Calculated properties

r2SCAN meta-GGA run on In4Al3As6Sb in Cm, monoclinic, neutral V_In (site 1 of 4), supercell of 42 atoms finished: calculated largest E_g near the Fermi energy = 0.282 eV, calculated electronic gap between occupied and empty levels = 0.000 eV
HSE06 hybrid DFT run on Cd5Hg2Se7 in P1, triclinic, neutral Hg_Se (site 5 of 7), supercell of 28 atoms finished: calculated largest E_g near the Fermi energy = 0.566 eV, calculated electronic gap between occupied and empty levels = 0.395 eV
HSE06 hybrid DFT run on Ge7S2Te5 in Cm, monoclinic, Bi_Te (site 3 of 5), substituted fraction x = 1/15 finished: calculated largest E_g near the Fermi energy = 0.579 eV, calculated electronic gap between occupied and empty levels = 0.000 eV
DFT-LDA run on monoclinic Cu2SiS3 finished: calculated largest E_g near the Fermi energy = 1.393 eV, calculated electronic gap between occupied and empty levels = 1.393 eV [measured: band gap 2.56 eV (powder)]
DSH run on YSc3Al4N8 in Cm, monoclinic, P_N (site 5 of 8), P doping level: 12.5% finished: calculated largest E_g near the Fermi energy = 2.555 eV, calculated electronic gap between occupied and empty levels = 2.555 eV
PBE0 run on LiBa2CuP2 in P-6m2, hexagonal, Zn_Li, substituted fraction x = 1/4 finished: calculated largest E_g near the Fermi energy = 0.590 eV
DD-r²SCANH run on post-perovskite MgSiO3, Nb_Mg, substituted fraction x = 1/12 finished: calculated largest E_g near the Fermi energy = 4.627 eV, calculated electronic gap between occupied and empty levels = 3.912 eV, net μ_spin per cell = 1 μB, highest spin moment of any atom = 0.623 μB [measured: undoped MgSiO3 (enstatite, Pbca): band gap 8.8 eV (300 K, normal-incidence specular reflectance)]
HSE06 hybrid DFT run on ordered Mg0.125Zn0.875O in Cm, monoclinic, neutral V_O (site 8 of 8), supercell of 32 atoms finished: calculated largest E_g near the Fermi energy = 2.483 eV, calculated electronic gap between occupied and empty levels = 2.483 eV
GGA-PBEsol run on Ga3Al3P4As2 in Cm, monoclinic, Ge_Ga (site 3 of 3), substituted fraction x = 1/9 finished: calculated largest E_g near the Fermi energy = 0.667 eV, calculated electronic gap between occupied and empty levels = 0.000 eV
HSE06+D3(BJ) run on Hf2ZrSnSe8 in P3m1, trigonal, Br_Se (site 3 of 8), substituted fraction x = 1/24 (remark: doubtful) finished: calculated largest E_g near the Fermi energy = 0.642 eV, net μ_spin per cell = 0.500 μB, highest spin moment of any atom = 0.117 μB
GGA-PBEsol run on CdAs2 in I4122, Pd substituting for As, 1 in 16 finished: calculated largest E_g near the Fermi energy = 0.371 eV, calculated electronic gap between occupied and empty levels = 0.000 eV [measured: undoped CdAs2 (I4122): band gap 1.0 eV (approximate value, crystalline)]
DD-RSH-CAM run on ordered Sc0.5Al0.5N in Pmc21, orthorhombic finished: calculated largest E_g near the Fermi energy = 3.471 eV, calculated electronic gap between occupied and empty levels = 3.471 eV
HSE06 hybrid DFT run on Al3PAs2 in Imm2, orthorhombic, Ti_Al (next to 2 As and 2 P), substituted fraction x = 1/15 (remark: doubtful) finished: calculated largest E_g near the Fermi energy = 1.792 eV
M05-2X run on Mg2Hg2ZnS5 in Cm, monoclinic, neutral Hg_S (next to 1 Hg and 3 Mg), supercell of 30 atoms finished: calculated largest E_g near the Fermi energy = 3.549 eV, calculated electronic gap between occupied and empty levels = 3.549 eV
GW (G₀W₀@r²SCAN) run on rock-salt CaO in Fm-3m finished: calculated largest E_g near the Fermi energy = 5.992 eV, calculated electronic gap between occupied and empty levels = 5.992 eV [measured: band gap 6.9 eV (direct, optical)]
DD-RSH-CAM run on InGa7Se6S2 in P3m1, trigonal finished: calculated largest E_g near the Fermi energy = 2.099 eV, calculated electronic gap between occupied and empty levels = 2.099 eV